Calculated properties

In experiments on Au (P63/mmc), the volume is 17.77 Å³/atom (diffraction). At the vdW-DF-cx level, hcp Au (P63/mmc) shows a volume of 17.6 Å³/atom.

According to MACE-MPA-0 (machine-learned potential), GeY2S4 (I-4m2, #119) has a volume of 23.9 Å³/atom.

According to GGA-PBE, Hf2TiNb2N5 (Immm, #71) has a volume of 10.9 Å³/atom.

At the optB88-vdW level, ordered Ge0.5SiSn0.5C (Cm, #8) (under uniaxial strain of +1% in the [010] direction) shows a volume of 15.8 Å³/atom.

Measurements on unstrained CdSe (P63mc) find a volume of 28.05 Å³/atom (diffraction). According to PET-OMAD-S (machine-learned potential), wurtzite CdSe (P63mc) (+0.8% biaxial strain in the (11-20) plane) has a volume of 28.3 Å³/atom.

At the PBE+D3(BJ) level, ordered W0.5Mo0.5S0.75Se1.25 (P3m1, #156) (ε_biax = -1.5% in the (0001) plane) shows a volume of 18.3 Å³/atom.

At the GGA-PBE level, ordered ZnIn0.5Ga0.5AlO4 (Pm, #6) shows a volume of 11.1 Å³/atom.

According to GFN1-xTB (tight binding), In7PAs5Sb (R3m, #160) has a volume of 28.7 Å³/atom.

According to PET-OMat-S (machine-learned potential), Bi3N5 (Imm2, #44) has a volume of 15.5 Å³/atom.

At the GGA-PBE level, La2AlAs3 (P-6m2, #187) (at 1 GPa) shows a volume of 26.3 Å³/atom.

When GeSe (Pnma) is measured, the volume is 22.57 Å³/atom (diffraction). At the GGA-PBE level, GeSe (P63mc, #186) shows a volume of 29.4 Å³/atom.

Experimentally, unstrained Mg (P63/mmc) has a volume of 23.24 Å³/atom (diffraction). At the MACE-MPA-0 (machine-learned potential) level, α-Mg (ε_biax = -1.2% in the (11-20) plane) shows a volume of 22.5 Å³/atom.

At the GGA-PBEsol level, Ga2Al2GeO8 (C2/m) shows a volume of 10.6 Å³/atom.

According to PET-MAD-S 1.6 (machine-learned potential), ZrNiSi4 (Amm2, #38) (at 4 GPa) has a volume of 13.9 Å³/atom.

When LiCl (Fm-3m) at ambient pressure is measured, the volume is 17.00 Å³/atom (diffraction). At the LDA level, rock-salt LiCl (Fm-3m) (at 12 GPa) shows a volume of 12.6 Å³/atom.

At the rigid-ion Morse (force field) level, ordered Ba0.5Sr0.5TiO3 (P4/mmm, #123) (under uniaxial strain of -1.5% in the [001] direction) shows a volume of 12.4 Å³/atom.

According to MACE-MPA-0 (machine-learned potential), LiZnSb (P4/nmm) (+0.5% biaxial strain in the (100) plane) has a volume of 21.1 Å³/atom.

Experiment gives unstrained InN (P63mc) a volume of 15.39 Å³/atom (diffraction). At the MACE-MPA-0 (machine-learned potential) level, rock-salt InN (under uniaxial strain of +1.6% in the [001] direction) shows a volume of 13.0 Å³/atom.

According to GGA-PBEsol, InGaSbBi (R3m) has a volume of 33.2 Å³/atom.

At the SevenNet-0 (machine-learned potential) level, ordered Hf0.25Zr0.75C (Pm-3m, #221) (under uniaxial strain of -2% in the [111] direction) shows a volume of 12.9 Å³/atom.

According to RPBE, ordered NaTa0.5Nb0.5O3 (R3, #146) has a volume of 12.7 Å³/atom.

Experiment gives NiSbS (P213) a volume of 17.41 Å³/atom (diffraction). According to MACE-MPA-0 (machine-learned potential), NiSbS (P213, #198) has a volume of 17.6 Å³/atom.

At the GGA-PBEsol level, ordered Sn0.4Ge0.6Se0.6Te0.4 (R3m, #160) (under uniaxial strain of -1.2% in the [010] direction) shows a volume of 25.3 Å³/atom.

At the PET-MAD-S 1.6+D3(BJ) (machine-learned potential) level, ordered In0.4Ga0.6P0.2As0.8 (R3m, #160) (at 2 GPa) shows a volume of 23.4 Å³/atom.

According to rev-vdW-DF2, ordered W0.25Mo0.75STe (P3m1, #156) (under uniaxial strain of -1.5% in the [11-20] direction) has a volume of 21.3 Å³/atom.

At the PET-OMat-S+D3(BJ) (machine-learned potential) level, Mg2Zn2S3Se (Amm2) (-1% biaxial strain in the (100) plane) shows a volume of 21.4 Å³/atom.

In experiments on SiO2 (P3121), the volume is 12.56 Å³/atom (diffraction). According to CHGNet 0.3.0 (machine-learned potential), alpha-quartz SiO2 (P3121) has a volume of 13.8 Å³/atom.

At the GGA-PBE level, Sr2TiRuO6 (I4/m, #87) shows a volume of 12.3 Å³/atom.

According to r²SCAN, Ca3Ag3AsP2 (P-62m, #189) (P-62m-type order, 67% pairs of dissimilar atoms) has a volume of 20.4 Å³/atom.

According to GGA-PBE, Hg2O (Pn-3m, #224) has a volume of 24.5 Å³/atom.

At the rev-vdW-DF2 level, Ge2Bi2Te5 (R3m, #160) (under uniaxial strain of -1.5% in the [1-100] direction) shows a volume of 31.6 Å³/atom.

At the GGA-PBEsol level, BiHF2 (P4/mmm, #123) shows a volume of 21.9 Å³/atom.